[r²SCAN] Sc₃InO₆ (space group #54): computed band gap = 4.00 eV
[HSE] AgZnAuSiTe₄ (space group #82): computed band gap = 1.13 eV
[DD-r²SCANH] Al₂SiO₅ (space group #59): computed band gap = 9.35 eV [experiment: Al2SiO5 (Pnma): band gap 9.1 eV (single crystal, XPS valence edge plus core-level electron energy loss onset)]
[r²SCAN+D4] Al₄V₂O₁₁ (space group #2): computed band gap = 2.53 eV
[r²SCANh] TiW₂O₈ (space group #15): computed band gap = 3.91 eV
[HSE] InGaS2 (space group Pnma): computed band gap = 2.53 eV
[HSE] BiRhS (space group #198): computed band gap = 0.95 eV
[r²SCAN] Al2SnO5 (space group C2/c): computed band gap = 4.09 eV
[HSE] InGa₁₀N₁₁ (space group #44): computed band gap = 2.43 eV
[r²SCAN+D4] NbW₂B₃ (space group #63): computed band gap = 0.00 eV
[DD-r²SCANH with spin-orbit coupling] LiInSeS (space group F-43m): computed band gap = 2.24 eV
[B3LYP] NaAlTi₇O₁₆ (space group #25): computed band gap = 4.38 eV
[r²SCAN] Na₂LiSi₃ (space group #15): computed band gap = 1.09 eV
[r²SCAN+rVV10] B8AsP (space group R3m): computed band gap = 1.83 eV
[r²SCAN] MnGa₂Sn (space group #14): computed band gap = 0.00 eV
[HSE] CaAl9Bi2Sb7Te (space group R3m): computed band gap = 1.28 eV